Computed values

With DFT-PBE, we obtain for zinc aluminate spinel a cell volume per atom of 9.8 Å³/atom. Experimentally, it has a volume of 9.44 Å³/atom (diffraction).

With PET-OMat (a learned potential that was trained on PBE), at its own relaxed structure and not DFT's, we obtain for Zr2Ga (I4/mcm) a cell volume per atom of 20.4 Å³/atom. Experiment gives it a volume of 20.39 Å³/atom (diffraction).

With DFT-PBE, we obtain for α-bismuth oxide (P2$_1$/c) a cell volume per atom of 17.3 Å³/atom. Experimentally, Bi2O3 (P21/c) has a volume of 16.47 Å³/atom (diffraction).

Calculations on MnP-type PtGe (Pnma) with DFT-HSE06 yield a cell volume per atom of 16.2 Å³/atom. When it is measured, the volume is 16.08 Å³/atom (diffraction).

Calculations on Co$_3$Al$_2$Si$_3$O$_{12}$ (Ia-3d) with AM05 yield a cell volume per atom of 9.3 Å³/atom. Experimentally, Co3Al2Si3O12 (Ia-3d) has a volume of 9.40 Å³/atom (diffraction).

With BEEF-vdW, we obtain for α-tin monosulfide a cell volume per atom of 27.1 Å³/atom. Experiment gives it a volume of 24.19 Å³/atom (diffraction).

Calculations on copper(I) fluoride (F-43m) with AM05 yield a cell volume per atom of 13.8 Å³/atom.

With DFT-HSE06, we obtain for Ca2MgSi2O7 (P-421m) a cell volume per atom of 12.8 Å³/atom. In experiments on Ca2MgSi2O7 (P-421m), the volume is 12.81 Å³/atom (diffraction).

With optB88-vdW, we obtain for K3SmAs2S8 (No. 15) a cell volume per atom of 27.3 Å³/atom. When it is measured, the volume is 27.49 Å³/atom (220 K, diffraction).

With LAK, we obtain for rhombohedral lanthanum aluminate (R-3c) a cell volume per atom of 11.2 Å³/atom. Experimentally, it has a volume of 11.05 Å³/atom (diffraction).

Calculations on NaYbS$_2$ (R-3m) with vdW-DF2 yield a cell volume per atom of 23.6 Å³/atom. When it is measured, the volume is 21.68 Å³/atom (293 K, diffraction).

With DFT-r2SCAN, we obtain for EuGa$_2$Se$_4$ (Fddd) a cell volume per atom of 26.4 Å³/atom. Measurements on it find a volume of 26.18 Å³/atom (diffraction).